Computed values

cubic PbTiO$_{3}$, started as Pmmm
functional: SCAN
remark: doubtful: it includes the strain energy of another functional's geometry
formation energy: -2.55 eV per atom
expt.: PbTiO3 (P4mm): formation enthalpy = -1194 kJ/mol (298 K, Kubaschewski's thermochemical tables)

NaGeI3 (R3m)
functional: PET-OMat-S (machine-learned potential)
volume: 47.6 Å³ per atom

trigonal LiNbO$_{3}$
functional: HSE06@PBE
calculated band gap: 5.46 eV
expt.: band gap = 4.19 eV (ultraviolet reflectivity)

Na$_{2}$BaMgP$_{2}$O$_{8}$ (P$\bar{3}$), -1.5% biaxial strain in the (0001) plane
functional: PBE
lattice constant a: 5.272 Å
lattice constant c: 7.149 Å
density: 3.836 g/cm³
mean distance to the nearest neighbour: 1.793 Å
shortest distance from O to its first shell of neighbours: 1.539 Å
longest distance from O to its first shell of neighbours: 1.557 Å
expt.: unstrained Na2BaMgP2O8 (P-3): a = 5.304, c = 6.992 Å (diffraction)

InLiSe (P4/mmm)
functional: PBEsol
volume: 24.5 Å³ per atom

W$_{2}$Mo$_{3}$N$_{5}$ (P$\bar{6}$m2)
functional: MACE-MPA-0 (machine-learned potential)
formation energy: -0.35 eV per atom

InGaPAs (Pmm2)
functional: MACE-MPA-0 (machine-learned potential)
volume: 25.1 Å³ per atom

Cs$_{2}$ClBr (P4/mmm)
functional: PBE
calculated smallest direct gap: 4.463 eV

ZnCr$_{2}$O$_{4}$ (I4$_{1}$/amd)
functional: PET-OMat-S (machine-learned potential)
remark: doubtful
lowest optical phonon at the zone centre (negative if imaginary): 177.0 cm⁻¹

Zr3VC4 (Pm-3m), -2% biaxial strain in the (110) plane
functional: r²SCAN
volume: 11.8 Å³ per atom

MoSe$_{2}$, nanosheet, +1.5% biaxial strain in its plane
functional: MS2
mean electron effective mass: 0.47 electron masses

Cd5Hg2SeTe6 (Imm2), +2% biaxial strain in the (001) plane
functional: PET-OMAD-S+D3(BJ) (machine-learned potential)
energy relative to the unstrained cell: 2.441 meV/atom
mean in-plane stress, positive in tension: 0.607 GPa

anatase TiO2 (I41/amd), at 2 GPa
functional: GFN1-xTB (tight binding)
calculated smallest direct gap: 1.765 eV
expt.: TiO2 (anatase, I41/amd) at ambient pressure: smallest direct gap = 3.5 eV

Rb$_{4}$CuPBr$_{3}$ (P$\bar{6}$m2), at 0.5 GPa
functional: PBE
density of states within about 0.2 eV of the Fermi level: 0.231 states/eV per atom
largest spin moment on one atom: 0.024 μB

VCo2Sn (Fm-3m)
functional: SevenNet-0 (machine-learned potential)
formation energy: -0.11 eV per atom

HfTi$_{3}$O$_{8}$ (Immm)
functional: HSE06
calculated smallest direct gap: 3.669 eV